Simulation summary

1. tetragonal GdIrNiSi<sub>2</sub> [I-4m2, no. 119]: r2SCAN meta-GGA max. atomic moment 7.09 Bohr magnetons, μ<sub>0M</sub> 1.15 T, magnitude of the spin polarisation of the Fermi-level density of states 17 %, FM stabilisation energy against the most favourable competing order 1 meV per magnetic atom
2. tetragonal HHfNO [P-42<sub>1</sub>m, no. 113]: r²SCAN+D4 density ρ 9.83 g/cc, ΔE vs. competing phases 89 meV per atom
3. triclinic BaNi<sub>2</sub>O<sub>8</sub>Si<sub>2</sub> [P-1, no. 2]: r²SCAN+U max. atomic moment 1.05 Bohr magnetons, μ<sub>0M</sub> 0.00 T, FM stabilisation energy against the most favourable competing order -11 meV per magnetic atom
4. hexagonal Be<sub>5</sub>Ca<sub>4</sub>Cu<sub>3</sub> [P-6m2, no. 187]: r2SCAN meta-GGA formation enthalpy 0.1 eV per atom
5. tetragonal Be<sub>2</sub>N<sub>2</sub>Ti<sub>4</sub>Zr [I4/mmm, no. 139]: r2SCAN meta-GGA shear modulus 84 GPa, Young's modulus of elasticity 215 GPa
6. trigonal Al<sub>2</sub>EuGe<sub>2</sub> [P-3m1, no. 164]: r2SCAN meta-GGA max. atomic moment 6.79 Bohr magnetons, μ<sub>0M</sub> 0.73 T, magnitude of the spin polarisation of the Fermi-level density of states 72 %, FM stabilisation energy against the most favourable competing order 0.0 meV per magnetic atom; vs measured: saturation moment per atom = 1.4 μB (trigonal CaAl2Si2-type, single crystal, 2 K, isothermal magnetization)
7. KBiFe2O5 [P4/mmm]: r²SCAN+rVV10 density ρ 6.37 g/cc, ΔE vs. competing phases 2 meV per atom, E<sub>coh</sub> per atom 4.73 eV per atom
8. Li2ZrN2 [P-3m1]: r²SCANh theoretical E<sub>g</sub>^dir 3.51 eV, density ρ 4.40 g/cc
9. trigonal La<sub>2</sub>O<sub>2</sub>Te [P-3m1, no. 164], nonmagnetic calculation: r2SCAN meta-GGA density ρ 6.41 g/cc, E<sub>coh</sub> per atom 6.35 eV per atom
10. hexagonal Ba<sub>2</sub>IrNiO<sub>6</sub> [P6<sub>3</sub>mc, no. 186]: r2SCAN meta-GGA atomic volume 14 Å3/atom
11. hexagonal MoO<sub>3</sub> [P6<sub>3</sub>, no. 173]: r2SCAN meta-GGA formation enthalpy -2.0 eV per atom; vs measured: MoO3 (molybdite, Pnma): formation enthalpy = -745.2 kJ/mol, or -1.931 eV/atom (298 K)
12. rhombohedral B<sub>2</sub>Mn<sub>3</sub>O<sub>6</sub> [R-3, no. 148]: r²SCAN+U atomic volume 10 Å3/atom; vs measured: B2Mn3O6 (Pnnm): volume = 10.44 Å³/atom (diffraction)
13. KMo2Cl3F4 [C2]: r2SCAN meta-GGA theoretical bandgap energy 2.4 eV
14. chernovite-(Y) (AsO<sub>4</sub>Y): diffusion Monte Carlo on cohesion (with LDA's fixed nodes) cohesive energy E<sub>coh</sub> from diffusion quantum Monte Carlo 5.80 eV per atom
15. orthorhombic Cl<sub>3</sub>NaO<sub>2</sub>Tl<sub>2</sub> [Pmmn, no. 59]: r²SCAN+rVV10 formation enthalpy -1.2 eV per atom
16. rhombohedral FeLa<sub>2</sub>LiO<sub>6</sub> [R-3, no. 148]: r2SCAN meta-GGA reaction energy for O<sub>2</sub> evolution 3.33 eV per molecule, first-stage gravimetric O<sub>2</sub> release capacity 3.7 %
17. tetragonal LiNi<sub>4</sub>O<sub>5</sub> [I4/m, no. 87], element: Li: r²SCAN+U energy above hull after full Li removal 101 meV per atom
18. monoclinic CuGe<sub>2</sub>P<sub>3</sub> [Cc, no. 9]: r2SCAN meta-GGA formation enthalpy -0.1 eV per atom
19. rhombohedral Fe<sub>2</sub>LuO<sub>4</sub> [R-3m, no. 166]: r2SCAN meta-GGA max. atomic moment 3.55 Bohr magnetons, μ<sub>0M</sub> 0.00 T, magnitude of the spin polarisation of the Fermi-level density of states 0.0 %, FM stabilisation energy against the most favourable competing order -73 meV per magnetic atom; vs measured: saturation moment per atom = 0.4143 μB (charge-ordered layered rhombohedral-derived, magnetisation)
20. tetragonal NdRe<sub>2</sub>Si<sub>2</sub> [I4/mmm, no. 139]: r2SCAN meta-GGA atomic volume 18 Å3/atom
21. orthorhombic Br<sub>2</sub>Hg [Pnma, no. 62]: DD-r²SCANH with spin-orbit coupling theoretical bandgap energy 4.1 eV; vs measured: Br2Hg (Cmc21): optical gap = 3.6 eV (from a Tauc plot, at an unstated temperature, by diffuse reflectance)
22. trigonal Al<sub>2</sub>MgSe<sub>4</sub> [P3m1, no. 156]: r2SCAN meta-GGA magnetic moment 0.0 μB per atom
23. trigonal Cd<sub>2</sub>Sb<sub>2</sub>Sr [P-3m1, no. 164]: r²SCAN+rVV10 atomic volume 30 Å3/atom; vs measured: volume = 30.04 Å³/atom (diffraction)
24. tetragonal O<sub>15</sub>Sr<sub>3</sub>Ta<sub>5</sub> [P4/mmm, no. 123]: r2SCAN meta-GGA magnetic moment 0.0 μB per atom